Compound, Symmetry, Case, experiment, Method, Remark, Result
In2B3N3P2, Cm, external pressure of 5 GPa, -, GGA-PBE, -, length of lattice vector a 9.897 Å; cell length b 3.206 Å; lattice constant c 7.885 Å; ρ_calc 5.276 g cm⁻³; average nearest-neighbour interatomic distance 1.754 Å
TiZrSi2, P21/m, "biaxial ε_∥ = -1.5%, (100) plane", -, GGA-PBEsol, -, length of lattice vector a 5.181 Å; cell length b 3.642 Å; lattice constant c 6.634 Å; ρ_calc 5.183 g cm⁻³; average nearest-neighbour interatomic distance 2.511 Å; shortest center-to-vertex distance in the Si coordination polyhedron 2.396 Å
NbHfCSn, R3m, external pressure of 1 GPa, -, GGA-PBEsol, -, length of lattice vector a 3.257 Å; lattice constant c 24.04 Å; ρ_calc 9.071 g cm⁻³; average nearest-neighbour interatomic distance 2.283 Å; mean Nb-site bond distance (CN = 4) 2.838 Å
SnSi4C3Ge2, R3m, at 2 GPa, -, LDA, -, length of lattice vector a 3.429 Å; lattice constant c 43.48 Å; ρ_calc 4.639 g cm⁻³; average nearest-neighbour interatomic distance 2.006 Å; shortest center-to-vertex distance in the Si coordination polyhedron 1.853 Å; longest center-to-vertex distance in the Si coordination polyhedron 2.310 Å
RuTiBa2O6, P4/mmm, "biaxial ε_∥ = -3%, (001) plane", -, GGA-PBEsol, -, length of lattice vector a 3.844 Å; lattice constant c 8.165 Å; ρ_calc 7.151 g cm⁻³; average nearest-neighbour interatomic distance 2.100 Å; shortest center-to-vertex distance in the Ru coordination polyhedron 1.922 Å; longest center-to-vertex distance in the Ru coordination polyhedron 2.066 Å
NiCoBr4, -, two-dimensional crystal, -, GGA-PBE, doubtful, length of lattice vector a 3.712 Å
VHf2Se6, -, two-dimensional crystal, -, GGA-PBEsol, -, length of lattice vector a 3.579 Å; cell length b 18.59 Å; average nearest-neighbour interatomic distance 2.570 Å; vertical distance between the top and bottom atoms 3.230 Å; shortest center-to-vertex distance in the Hf coordination polyhedron 2.609 Å; longest center-to-vertex distance in the Hf coordination polyhedron 2.678 Å
Ga3In2P5, R3m, -, -, GGA-PBEsol, -, length of lattice vector a 3.966 Å; lattice constant c 48.83 Å; ρ_calc 4.447 g cm⁻³; average nearest-neighbour interatomic distance 2.399 Å
AlGaInP3, Imm2, "biaxial ε_∥ = -2%, (001) plane", -, GGA-PBE, -, length of lattice vector a 3.910 Å; cell length b 3.916 Å; lattice constant c 17.32 Å; ρ_calc 3.812 g cm⁻³; average nearest-neighbour interatomic distance 2.404 Å; shortest center-to-vertex distance in the Al coordination polyhedron 2.374 Å
Au3CuIn4, P2/m, -, -, GGA-PBEsol, doubtful, length of lattice vector a 5.445 Å; cell length b 4.135 Å
Zr2NbN3, Immm, +2.4% biaxial strain in the (001) plane, -, GGA-PBE, -, length of lattice vector a 3.280 Å; cell length b 4.639 Å; lattice constant c 9.466 Å; ρ_calc 7.317 g cm⁻³; average nearest-neighbour interatomic distance 2.271 Å; shortest center-to-vertex distance in the Nb coordination polyhedron 2.278 Å
Ti3HfO8, Cmmm, under uniaxial strain of +1.5% in the [010] direction, -, GGA-PBEsol, -, length of lattice vector a 6.560 Å; cell length b 6.693 Å; lattice constant c 5.998 Å; ρ_calc 5.675 g cm⁻³; average nearest-neighbour interatomic distance 1.959 Å; shortest center-to-vertex distance in the Ti coordination polyhedron 1.931 Å
AlSc5N6, C2/m, "biaxial ε_∥ = -2%, (001) plane", -, GGA-PBE, -, length of lattice vector a 9.726 Å; cell length b 4.380 Å; lattice constant c 6.324 Å; ρ_calc 4.345 g cm⁻³; average nearest-neighbour interatomic distance 2.163 Å; shortest center-to-vertex distance in the Sc coordination polyhedron 2.172 Å
ZrVN2, P4/mmm, -, -, GGA-PBEsol, -, length of lattice vector a 3.085 Å; lattice constant c 4.356 Å; ρ_calc 6.814 g cm⁻³; average nearest-neighbour interatomic distance 2.178 Å
Ga2SeS, P63mc, +0.75% biaxial strain in the (0001) plane, -, PBE+D3(BJ), -, length of lattice vector a 3.707 Å; lattice constant c 15.62 Å; ρ_calc 4.475 g cm⁻³; average nearest-neighbour interatomic distance 2.415 Å; shortest center-to-vertex distance in the Se coordination polyhedron 2.456 Å; longest center-to-vertex distance in the Se coordination polyhedron 2.456 Å
BaCl2, Pnma, "biaxial ε_∥ = -3.6%, (001) plane", "BaCl2 (Pnma): a = 7.878, b = 4.731, c = 9.415 Å (diffraction, on the paper's own axes); unstrained BaCl2 (orthorhombic, Pnma): density 3.91 g/cm³", GGA-PBEsol, -, length of lattice vector a 7.482 Å; cell length b 4.507 Å; lattice constant c 9.637 Å; ρ_calc 4.256 g cm⁻³; average nearest-neighbour interatomic distance 3.055 Å; shortest center-to-vertex distance in the Ba coordination polyhedron 3.019 Å
cubic WMgSr2O6, -, external pressure of 2 GPa, -, r²SCAN, -, length of lattice vector a 7.887 Å; ρ_calc 6.491 g cm⁻³; average nearest-neighbour interatomic distance 2.102 Å; mean Mg-site bond distance (CN = 6) 2.027 Å
InCuO2, R3m, under uniaxial strain of -0.75% in the [11-20] direction, -, GGA-PBE, -, length of lattice vector a 3.489 Å; lattice constant c 16.36 Å; ρ_calc 6.122 g cm⁻³; average nearest-neighbour interatomic distance 2.065 Å; shortest center-to-vertex distance in the In coordination polyhedron 2.118 Å; longest center-to-vertex distance in the In coordination polyhedron 2.141 Å
Sc4InN5, I4/mmm, +0.75% biaxial strain in the (001) plane, -, GGA-PBE, -, length of lattice vector a 3.242 Å; lattice constant c 22.79 Å; ρ_calc 5.056 g cm⁻³; average nearest-neighbour interatomic distance 2.240 Å; shortest center-to-vertex distance in the Sc coordination polyhedron 2.208 Å; longest center-to-vertex distance in the Sc coordination polyhedron 2.326 Å
CuIrF8, Imm2, under uniaxial strain of -0.75% in the [100] direction, -, GGA-PBEsol, -, length of lattice vector a 6.352 Å; cell length b 7.458 Å; lattice constant c 5.603 Å; ρ_calc 5.102 g cm⁻³; average nearest-neighbour interatomic distance 1.840 Å; shortest center-to-vertex distance in the Ir coordination polyhedron 1.859 Å
Zn3Hg3S5Se, P3m1, "biaxial ε_∥ = +2%, (0001) plane", -, GGA-PBEsol, -, length of lattice vector a 4.046 Å; lattice constant c 19.68 Å; ρ_calc 6.173 g cm⁻³; average nearest-neighbour interatomic distance 2.419 Å; shortest center-to-vertex distance in the Se coordination polyhedron 2.444 Å; longest center-to-vertex distance in the Se coordination polyhedron 2.613 Å
Ti3GeO8, Cm, -1.5% biaxial strain in the (100) plane, -, GGA-PBEsol, -, length of lattice vector a 10.51 Å; cell length b 3.688 Å; lattice constant c 7.357 Å; ρ_calc 4.287 g cm⁻³; average nearest-neighbour interatomic distance 1.892 Å; shortest center-to-vertex distance in the Ti coordination polyhedron 1.893 Å
tetragonal BaNi2As2, I4/mmm, +0.75% biaxial strain in the (001) plane, "unstrained BaNi2As2 (I4/mmm): a = 4.144, c = 11.656 Å (single crystal, 250 K, single-crystal X-ray diffraction)", GGA-PBEsol, -, length of lattice vector a 4.117 Å; lattice constant c 11.52 Å; ρ_calc 6.882 g cm⁻³; average nearest-neighbour interatomic distance 2.552 Å; shortest center-to-vertex distance in the Ba coordination polyhedron 3.407 Å; longest center-to-vertex distance in the Ba coordination polyhedron 3.540 Å
Au2Cs2Br3Cl3, Fmm2, "biaxial ε_∥ = -2.4%, (100) plane", -, GGA-PBE, -, length of lattice vector a 11.22 Å; cell length b 11.41 Å; lattice constant c 10.63 Å; ρ_calc 4.909 g cm⁻³; average nearest-neighbour interatomic distance 2.721 Å